DFT results

PBEsol predicts that TiTaO<sub>4</sub> (No. 12) has a net magnetic moment μ of 0.07 μ_B/atom. TASK predicts that LiCdInSe<sub>3</sub> (No. 8) has a calculated band gap E<sub>g</sub> of 2.41 eV. rev-vdW-DF2 gives In<sub>2</sub>Ga<sub>2</sub>SSe<sub>3</sub> (No. 6) a volume of 26.5 Å³ per atom. PBEsol+D3 predicts that CaLaZn (No. 107) (+1.6% [100] uniaxial strain) has a calculated band gap E<sub>g</sub> of 0.00 eV. PBEsol gives HfVAl<sub>2</sub>N<sub>2</sub> (No. 38) a mass per unit volume of 7.053 g cm⁻³, a mean nearest-neighbour distance of 2.021 Å, a length of lattice vector a of 2.983 Å, a b-axis lattice constant of 7.058 Å, a lattice parameter c of 6.965 Å and an average nearest-neighbor distance at the 3-coordinate Al site of 2.085 Å. HSE06 predicts that In<sub>4</sub>SiS<sub>4</sub> (No. 9) (+2% [010] uniaxial strain) has a calculated band gap E<sub>g</sub> of 0.93 eV. Measurements on Mn3Pt (Pm-3m) find an ordered moment of 3 μB (for Mn, 77 K, neutron powder diffraction). PBEsol gives Mn<sub>3</sub>Pt (No. 223) (remark: not the ground state) a mean density of states in a window of roughly ±0.2 eV centred on E<sub>F</sub> of 1.432 states/eV per atom, a spin polarisation of the electronic states near the Fermi level of 14.06 % and a highest spin magnetic moment among all atomic sites of 0.453 μ_B. r2SCAN predicts that Zr<sub>2</sub>TiMoN<sub>4</sub> (No. 10) (under biaxial strain of +3% in the (100) plane, other dimensions fixed) has a mean nearest-neighbour distance of 2.233 Å, a shortest center-to-vertex distance in the Ti coordination polyhedron of 2.200 Å and a distance from titanium to the furthest atom in its first coordination sphere of 2.222 Å. In experiments on unstrained C7H5Br2NO2 (P-1), the volume is 12.35 Å³/atom (293 K, diffraction). r2SCAN+D3(BJ) predicts that C<sub>7</sub>H<sub>5</sub>Br<sub>2</sub>NO<sub>2</sub> (No. 2) (+1.5% [001] uniaxial strain) has a volume of 12.1 Å³ per atom. HSE06 gives TaCoRu (No. 194) a Debye temperature Θ<sub>D</sub> from the average sound velocity of 429.3 K. HSE06 gives TiVCr2N4 (Pmmm) (remark: doubtful) a net magnetic moment μ of 0.46 μ_B/atom. r2SCAN predicts that Ti<sub>5</sub>In<sub>3</sub> (No. 65) (at the lattice parameters of Ti<sub>5</sub>Mg<sub>3</sub>) has a Debye temperature Θ<sub>D</sub> from the average sound velocity of 367.3 K.